Calculated properties

AlP (P42/mnm) (+3% biaxial strain in the (100) plane, other dimensions held) was studied in evGW@r²SCAN, where its computed minimum vertical band gap equals 2.784 eV. Measurements on unstrained AlP (F-43m) find a smallest direct gap of 3.62 eV (experimental value from Madelung's handbook). Within PET-OMAD-S (machine-learned potential), the Ag-Al compound Ag5Al (P4/mmm, No. 123) is found to have a cell volume per atom of 16 Å³/atom. Within DFT (r2SCAN), TiAl3-type Pd3In (I4/mmm) (+2% biaxial strain in the (110) plane, other dimensions held) is found to have a wavenumber of the lowest-lying optical phonon at the Brillouin zone centre (negative if imaginary) of 116.5 cm-1. Al2 As1 In2 P3 (Pmm2, No. 25) was studied in DFT-PBEsol, where its cell volume per atom equals 23 Å³/atom. Ca2HfZrSb4 (calcium hafnium zirconium antimonide) (P2/m, No. 10) was studied in DFT (r2SCAN), where its DOS within ~0.2 eV of E_F equals 0.171 states/eV per atom. Within hybrid DFT (HSE06), NaCaLuH6 (sodium calcium lutetium hydride) (P-6, No. 174) (-1.5% biaxial strain in the (0001) plane, other dimensions held) is found to have a computed band gap of 4.2 eV. stannite-type Cu2ZnGeS4 was studied in DFT (r2SCAN), where its ΔH_f equals -0.6 eV per atom. Within revTPSS, Ca3N2 (P-3m1) is found to have a computed band gap of 1.6 eV. In the lab, Ca3N2 (α, anti-bixbyite, Ia-3) shows a band gap of 1.55 eV.